Calculated properties

Experiment gives BP (F-43m) a volume of 11.68 Å³/atom (diffraction). When boron phosphide (BP) (#187) is calculated with GFN1-xTB (tight binding), the volume is 15.9 Å³ per atom. When CuI (F-43m) is measured, the volume is 29.08 Å³/atom (diffraction). When β-copper(I) iodide (#164) is calculated with PBE+D3(BJ), the volume is 25.8 Å³ per atom. When Cs2AgMn3F12 (R-3m) is calculated with PBE+U, the volume is 17.5 Å³ per atom. We ran optB88-vdW on Sn$_5$Si$_3$ (#215) and found that its volume is 30.1 Å³ per atom. We ran GFN1-xTB (tight binding) on Co3NiSi8 (C2/m) and found that its volume is 13.9 Å³ per atom. When AlB$_5$N$_3$P$_3$ (#38) is calculated with r²SCAN+D3(BJ), the volume is 13.0 Å³ per atom. When ZrTiWSi6 (P2) (-1.5% biaxial strain in the (001) plane) is calculated with r²SCAN, the volume is 14.2 Å³ per atom. When ZrGeSi$_4$N$_8$ (#6) ((001) biaxial strain, ε = -3.6%) is calculated with GFN1-xTB (tight binding), the volume is 11.4 Å³ per atom. When Re$_2$MoO$_9$ (#123) is calculated with PET-OMat-S (machine-learned potential), the volume is 13.7 Å³ per atom. We ran rev-vdW-DF2 on Pb2CdCl6 (P3m1) and found that its volume is 28.6 Å³ per atom. When SnC$_7$ (#215) is calculated with GFN1-xTB (tight binding), the volume is 7.5 Å³ per atom. We ran GGA-PBE on KLaInTaO6 (P4mm) and found that its volume is 14.1 Å³ per atom. When Li3TaSe2Te2 (Cmm2) is calculated with PET-OMat-S (machine-learned potential), the volume is 33.9 Å³ per atom. We ran GGA-PBEsol on Ga$_3$PAsSb (#8) and found that its volume is 23.5 Å³ per atom. As measured, LiH (Fm-3m) has a volume of 8.16 Å³/atom (diffraction). When LiH (Fm-3m) is calculated with GGA-PBEsol, the volume is 7.9 Å³ per atom. When Pb$_2$SSe (#12) is calculated with PW91, the volume is 28.8 Å³ per atom.